When LaHSe in P63/mmc is calculated with r2SCANh, the V/N is 19.8 Å3/atom. We ran r²SCAN on rhombohedral MoTi7N8 in R3m (no spin) and found that its V/N is 9.6 Å3/atom. We ran r²SCAN on orthorhombic Nb4Al2MgO10 in Pnnm and found that its V/N is 11.0 Å3/atom. We ran r²SCAN on tetragonal TaAu2CuTe4 in P-42m and found that its V/N is 29.4 Å3/atom. When Cs2CdSn in Cmcm is calculated with r2SCAN+rVV10, the V/N is 44.9 Å3/atom. We ran r²SCAN on Sc4ZrN5 in I4/m and found that its V/N is 11.5 Å3/atom. When rhombohedral Ta9C5 in R-3m is calculated with PBEsol, the V/N is 13.2 Å3/atom. When orthorhombic magnesium ditelluride in Pbca is calculated with HSEsol, the V/N is 29.0 Å3/atom. When MgTe2 (Pa-3) is measured, the volume is 28.89 Å³/atom (diffraction).